{"formula": "moskvinite-(Y) (KNa2YSi6O15)", "case": "at 600 K", "xc": "r2SCAN", "κ_L along a in a single 100 nm grain [W m-1 K-1]": 1.2, "single-grain lattice thermal conductivity κ_l (b axis, 100 nm grain) [W m-1 K-1]": 1.2, "intragranular κ_lat along the c axis (grain size 100 nm) [W m-1 K-1]": 0.93}
{"formula": "lanthanum gallium oxide (La4Ga6O15)", "sg": "Ima2, #46", "xc": "r2SCAN", "remark": "without LO-TO splitting", "top zone-centre optical mode [cm⁻¹]": 756}
{"formula": "AlPSe4", "sg": "I222, #23", "case": "at 300 K", "xc": "r2SCAN+rVV10", "median group velocity v_g of the heat carriers in the most thermally resistive direction [km s⁻¹]": 1.1, "τ_median of heat carriers along the axis of smallest κ [ps]": 8.9}
{"formula": "WMoTeSe3", "sg": "P-6m2, #187", "case": "at 300 K", "xc": "r2SCAN+rVV10", "cubic anharmonic force as a percentage of the harmonic force at classical thermal displacements": 13, "4ph percentage of the scattering rate of heat-carrying modes": 2, "coherences' conductivity κ_C as a percentage of total lattice thermal conductivity": 0.00}
{"formula": "manganese iron gallium oxide (MnFeGaO4)", "sg": "Imma, #74", "case": "at 600 K", "xc": "r2SCAN+U", "frequency ω at which the normalized cumulative κ_L reaches 50% [cm⁻¹]": 67, "frequency ω at which the normalized cumulative κ_L reaches 90% [cm⁻¹]": 193}
{"formula": "orthorhombic LaRhO3", "case": "at 600 K", "xc": "r2SCAN", "frequency at which the normalised accumulated lattice thermal conductivity for 100 nm crystallites reaches 50% [cm⁻¹]": 75, "frequency at which the normalised accumulated lattice thermal conductivity for 100 nm crystallites reaches 90% [cm⁻¹]": 236}
{"formula": "defect chalcopyrite ZnAl2Se4", "xc": "r2SCAN", "remark": "signs depend on the cell's orientation", "ionic part of the EO coefficient r41 [pm/V]": -0.23, "ionic part of the EO coefficient r63 [pm/V]": -0.08, "ionic part of the EO coefficient r51 [pm/V]": 0.05, "ionic part of the EO coefficient r13 [pm/V]": -0.04}
{"formula": "epsilon-InSe", "xc": "r2SCAN+rVV10", "mean on-site interatomic force constant (IFC) for In [N/m]": 127, "mean on-site interatomic force constant (IFC) for Se [N/m]": 113}
{"formula": "Sr3B2N4", "sg": "Pm-3m, #221", "case": "free holes", "xc": "r2SCAN+SOC", "Seebeck coefficient at 900 K and a carrier concentration of 1e+18 cm⁻³ [μV/K]": 719, "Seebeck coefficient at 900 K and a carrier concentration of 1e+19 cm⁻³ [μV/K]": 521, "Seebeck coefficient at 900 K and a carrier concentration of 1e+20 cm⁻³ [μV/K]": 324, "Seebeck coefficient at 900 K and a carrier concentration of 1e+21 cm⁻³ [μV/K]": 141}
{"formula": "calcium iron oxide (CaFe3O5)", "sg": "Cmcm, #63", "case": "at 300 K", "xc": "r2SCAN+U", "κ_L along a in a single 100 nm grain [W m-1 K-1]": 6.0, "single-grain lattice thermal conductivity κ_l (b axis, 100 nm grain) [W m-1 K-1]": 3.8, "intragranular κ_lat along the c axis (grain size 100 nm) [W m-1 K-1]": 3.4}
{"formula": "barium strontium manganese selenide (BaSrMnSe3)", "sg": "Pnma, #62", "case": "at 600 K", "xc": "r2SCAN+rVV10", "median mean free path Λ of thermal energy carriers [nm]": 6.6, "v_median of heat-carrying phonons [km s⁻¹]": 1.9, "median lifetime of heat-carrying phonons [ps]": 3.7}
{"formula": "strontium manganese titanium oxide (Sr3MnTi2O9)", "sg": "P-3m1, #164", "xc": "r2SCAN+U", "percent change in lattice parameter a per 1% change in volume": 0.33, "% change in c per 1% change in cell volume": 0.33}
{"formula": "calcium lanthanum ruthenium oxide (Ca2LaRuO6)", "sg": "P-1, #2", "xc": "r2SCAN", "largest phonon frequency in the Brillouin zone [cm⁻¹]": 700, "average phonon frequency [cm⁻¹]": 319, "T_D derived from the average phonon frequency [K]": 613, "maximum phonon gap width Δω_max [cm⁻¹]": 21, "energy of zero-point lattice vibrations [meV atom⁻¹]": 59.4, "c_v at 298 K [kJ/(kg K)]": 0.481}
{"formula": "lithium silicide (LiSi)", "sg": "I41/a, #88", "case": "free holes", "xc": "r2SCAN+SOC", "remark": "The undoped crystal's own electrons and holes change the coefficient by 10 μV/K or more up to 10¹⁹ per cm³ at 300 K, up to 10²⁰ at 600 K and up to 10²⁰ at 900 K, and the second set's often at heavier doping and lower temperature too. Those values, of which some even have their sign reversed, hang on the gap, and on giving electrons and holes the same relaxation time. r2SCAN usually makes a gap too narrow. HSE06 gives these bands a gap of 0.23 eV", "Seebeck coefficient at room temperature and a carrier concentration of 1e+18 cm⁻³ [μV/K]": -34, "Seebeck coefficient at room temperature and a carrier concentration of 1e+19 cm⁻³ [μV/K]": 116, "Seebeck coefficient at room temperature and a carrier concentration of 1e+20 cm⁻³ [μV/K]": 112, "Seebeck coefficient at room temperature and a carrier concentration of 1e+21 cm⁻³ [μV/K]": 37}
{"formula": "NH4NiGa2(PO4)3·2H2O", "sg": "C2/c", "xc": "r2SCAN+U and HSE06", "remark": "has imaginary modes", "optical dielectric constant": 2.57, "index of refraction": 1.60, "double refraction": 0.034, "sub-gap reflectivity R": 0.054, "electronic polarizability [Å³ per formula unit]": 23.4, "highest LO frequency of the IR-active modes [cm⁻¹]": 3590}
{"formula": "Sr2CaBi2", "sg": "P-3m1", "xc": "r2SCAN+SOC", "remark": "The undoped crystal's own electrons and holes change the coefficient by 10 μV/K or more up to 10¹⁸ per cm³ at 600 K and up to 10¹⁹ at 900 K, and the second set's often at heavier doping and lower temperature too. Those values hang on the gap, and on giving electrons and holes the same relaxation time. r2SCAN usually makes a gap too narrow. HSE06 gives these bands a gap of 0.32 eV", "Seebeck coefficient along a at zero doping and T = 300 K [μV/K]": -620, "Seebeck coefficient along a at zero doping and T = 600 K [μV/K]": -376, "Seebeck coefficient along a at zero doping and T = 900 K [μV/K]": -285, "thermoelectric power of the undoped crystal parallel to the c axis at room temperature [μV/K]": 168, "thermoelectric power of the undoped crystal parallel to the c axis at 600 K [μV/K]": 158, "thermoelectric power of the undoped crystal parallel to the c axis at 900 K [μV/K]": 127}
{"formula": "InSiTe3", "sg": "C2/m, #12", "xc": "HSE06+SOC", "ratio of electrical conductivity to relaxation time along the highest-conductivity axis at 600 K without doping [×10¹⁸ per Ω m s]": 0.0013, "ratio of electrical conductivity to relaxation time along the highest-conductivity axis at 900 K without doping [×10¹⁸ per Ω m s]": 0.045, "σ/τ (no doping, second principal direction, T = 600 K) [×10¹⁸ per Ω m s]": 0.00093, "σ/τ (no doping, second principal direction, T = 900 K) [×10¹⁸ per Ω m s]": 0.033, "σ/τ (no doping, third principal direction, T = 600 K) [×10¹⁸ per Ω m s]": 0.00053, "σ/τ (no doping, third principal direction, T = 900 K) [×10¹⁸ per Ω m s]": 0.023}
{"formula": "strontium scandium sulfide (SrSc2S4)", "sg": "Pnma, #62", "case": "at 300 K", "xc": "r2SCAN", "lattice contribution to the thermal conductivity [W m-1 K-1]": 3.8, "monoisotopic lattice thermal conductivity [W m-1 K-1]": 3.8, "phonon thermal conductivity for a grain size of 100 nm [W m-1 K-1]": 2.8, "lattice thermal diffusivity [mm²/s]": 2.2, "isochoric heat capacity Cv [MJ/(m³ K)]": 1.74, "specific-heat-weighted anharmonic phonon linewidth in percent of frequency": 1.4}
{"formula": "Sr3Ga3TaSi2O14", "sg": "P321", "case": "electrons", "xc": "HSE06+SOC", "Seebeck coefficient at room temperature and a carrier concentration of 1e+18 cm⁻³ [μV/K]": -443, "Seebeck coefficient at room temperature and a carrier concentration of 1e+19 cm⁻³ [μV/K]": -250, "Seebeck coefficient at room temperature and a carrier concentration of 1e+20 cm⁻³ [μV/K]": -96, "Seebeck coefficient at room temperature and a carrier concentration of 1e+21 cm⁻³ [μV/K]": -36}
{"formula": "barium silver tin sulfide (BaAg2SnS4)", "sg": "I222, #23", "xc": "r2SCAN", "dE_g/dT due to thermal expansion at room temperature [meV/K]": 0.07, "zero-point lattice expansion (ZPLE) contribution to the band gap ZPR [meV]": 0.00, "ΔE_g(300 K) from thermal expansion (incl. zero-point) [meV]": 19}
{"formula": "CoIn3 intermetallic", "sg": "P42/mnm, #136", "case": "at 600 K", "xc": "r2SCAN", "median mean free path Λ of thermal energy carriers [nm]": 7.2, "v_median of heat-carrying phonons [km s⁻¹]": 1.7, "median lifetime of heat-carrying phonons [ps]": 4.1}
{"formula": "TeO2", "sg": "C2, #5", "xc": "r2SCAN", "centre wavenumber of the strongest Raman band [cm⁻¹]": 522, "percent of the area under the Raman spectrum due to the strongest band": 36, "absolute Raman scattering efficiency of the strongest line [×10⁻⁹ per cm per sr]": 700, "Raman efficiency (total) [×10⁻⁹ per cm per sr]": 2000, "average high-frequency dielectric constant ε_∞": 4.49, "experiment": "TeO2 (alpha, tetragonal paratellurite, P41212): electronic permittivity 5.38 (single crystal, along c, 300 K, FT-IR reflectance)"}
{"formula": "AuSiAs", "sg": "C2", "xc": "r2SCAN", "remark": "signs depend on the cell's orientation", "EO coefficient r52 [pm/V]": -0.42, "EO coefficient r22 [pm/V]": 0.10}
{"formula": "calcium platinum oxide (CaPt3O6)", "sg": "Cmmm, #65", "case": "at 300 K", "xc": "r2SCAN", "frequency ω at which the normalized cumulative κ_L reaches 50% [cm⁻¹]": 74, "frequency ω at which the normalized cumulative κ_L reaches 90% [cm⁻¹]": 168}
{"formula": "yttrium manganese oxide (Y3MnO6)", "sg": "Cmc21, #36", "xc": "r2SCAN+U", "largest phonon frequency in the Brillouin zone [cm⁻¹]": 682, "highest LO phonon frequency at Γ [cm⁻¹]": 682, "average phonon frequency [cm⁻¹]": 324, "T_D derived from the average phonon frequency [K]": 622, "maximum phonon gap width Δω_max [cm⁻¹]": 0, "energy of zero-point lattice vibrations [meV atom⁻¹]": 60.3}
{"formula": "silver zinc gallium oxide (AgZn2GaO4)", "sg": "I-42m, #121", "xc": "r2SCAN+SOC", "remark": "The undoped crystal's own electrons and holes change the coefficient by 10 μV/K or more up to 10¹⁹ per cm³ at 600 K and up to 10²⁰ at 900 K, and the second set's often at heavier doping and lower temperature too. Those values, of which some even have their sign reversed, hang on the gap, and on giving electrons and holes the same relaxation time. r2SCAN usually makes a gap too narrow. HSE06 gives these bands a gap of 1.60 eV", "intrinsic a-axis conductivity normalised by the relaxation time τ at room temperature [×10¹⁸ per Ω m s]": 0.0010, "intrinsic a-axis conductivity normalised by the relaxation time τ at 600 K [×10¹⁸ per Ω m s]": 0.20, "intrinsic a-axis conductivity normalised by the relaxation time τ at 900 K [×10¹⁸ per Ω m s]": 1.2, "σ_c/τ (undoped, 300 K) [×10¹⁸ per Ω m s]": 0.0011, "σ_c/τ (undoped, 600 K) [×10¹⁸ per Ω m s]": 0.20, "σ_c/τ (undoped, 900 K) [×10¹⁸ per Ω m s]": 1.3}
{"formula": "SrDy2S4", "sg": "Pnma", "case": "at 300 K", "xc": "r2SCAN", "median group velocity v_g of the heat carriers in the most thermally resistive direction [km s⁻¹]": 1.6, "τ_median of heat carriers along the axis of smallest κ [ps]": 15}
{"formula": "L21 CeCu2In", "xc": "r2SCAN", "remark": "without LO-TO splitting", "top zone-centre optical mode [cm⁻¹]": 157}
{"formula": "Nd3CuGeS7", "sg": "P63, #173", "case": "at 600 K", "xc": "r2SCAN", "cubic anharmonic force as a percentage of the harmonic force at classical thermal displacements": 24, "4ph percentage of the scattering rate of heat-carrying modes": 9, "coherences' conductivity κ_C as a percentage of total lattice thermal conductivity": 16}
{"formula": "gallium tin fluoride (GaSnF4)", "sg": "C2/m, #12", "case": "free holes", "xc": "HSE06+SOC", "Seebeck coefficient at room temperature and a carrier concentration of 1e+18 cm⁻³ [μV/K]": 733, "Seebeck coefficient at room temperature and a carrier concentration of 1e+19 cm⁻³ [μV/K]": 534, "Seebeck coefficient at room temperature and a carrier concentration of 1e+20 cm⁻³ [μV/K]": 335, "Seebeck coefficient at room temperature and a carrier concentration of 1e+21 cm⁻³ [μV/K]": 129}
{"formula": "lanthanum cadmium aluminum sulfide (La3CdAlS7)", "sg": "P63, #173", "xc": "r2SCAN", "vibrational Helmholtz energy A_vib at 50 K [meV atom⁻¹]": 35, "vibrational Helmholtz energy A_vib at 100 K [meV atom⁻¹]": 31, "vibrational Helmholtz energy A_vib at 200 K [meV atom⁻¹]": 13, "vibrational Helmholtz energy A_vib at 298 K [meV atom⁻¹]": -15, "vibrational Helmholtz energy A_vib at 600 K [meV atom⁻¹]": -144, "vibrational Helmholtz energy A_vib at 1000 K [meV atom⁻¹]": -375}
{"formula": "Ag3SF", "sg": "R3, #146", "xc": "r2SCAN+SOC", "remark": "The undoped crystal's own electrons and holes change the coefficient by 10 μV/K or more up to 10¹⁸ per cm³ at 600 K and up to 10¹⁹ at 900 K, and the second set's often at heavier doping and lower temperature too. Those values, of which some even have their sign reversed, hang on the gap, and on giving electrons and holes the same relaxation time. r2SCAN usually makes a gap too narrow. HSE06 gives these bands a gap of 1.43 eV", "intrinsic Seebeck coefficient at 600 K with DOS scattering [μV/K]": -551, "intrinsic Seebeck coefficient at 900 K with DOS scattering [μV/K]": -366}